Ba2GaVO6 in Fm-3m | PET-MAD-S 1.6 (machine-learned potential) | V/N: 12.3 Å³ per atom
Zr3AlN in Cmcm | hybrid DFT (HSE06) | V/N: 17.3 Å³ per atom
CsBi2 in Fd-3m | DFT (r2SCAN) | V/N: 38.7 Å³ per atom
ScHfN in P-6m2, at p = 2.5 GPa | OFR2 | V/N: 14.9 Å³ per atom
HgGaCl4 in P-1 | PET-MAD-S 1.6+D3(BJ) (machine-learned potential) | V/N: 26.9 Å³ per atom
Ba2SrLu4O9 in R32, at p = 15 GPa | PET-OMat-S (machine-learned potential) | V/N: 14.4 Å³ per atom
VReSe2Te2 in P-6m2 | rev-vdW-DF2 | V/N: 22.8 Å³ per atom
MgPbSSe in R3m, [0001] axis strained uniaxially by -2.4% | PET-OMat-S (machine-learned potential) | V/N: 23.6 Å³ per atom
RuIn3 in P42/mnm | hybrid DFT (HSE06) | V/N: 22.3 Å³ per atom
FeB in Cmcm, [010] axis strained uniaxially by +1.5% | TPSS (remark: doubtful) | V/N: 8.0 Å³ per atom; vs experimental value: unstrained FeB (Pnma): volume 8.23 Å³/atom (300 K, diffraction)
Sn6SSe4Te in P3m1 | DFT (PBEsol) | V/N: 26.6 Å³ per atom
C6H8B2Te4 in P-1, at p = 2 GPa | rVV10 | V/N: 14.2 Å³ per atom
Hg2ZnSTe2 in I-4m2 | vdW-DF2 | V/N: 32.2 Å³ per atom
CuAl2-type AgIn2, [110] axis strained uniaxially by +0.5% | DFT (r2SCAN) | V/N: 22.4 Å³ per atom; vs experimental value: unstrained AgIn2 (I4/mcm): volume 22.17 Å³/atom (diffraction)
Pd2NiGa in P4/mmm | DFT (r2SCAN) | V/N: 13.6 Å³ per atom
Mo4Au3O12 in Im-3, (001)-plane biaxial strain: +2% | DFT (r2SCAN) | V/N: 12.3 Å³ per atom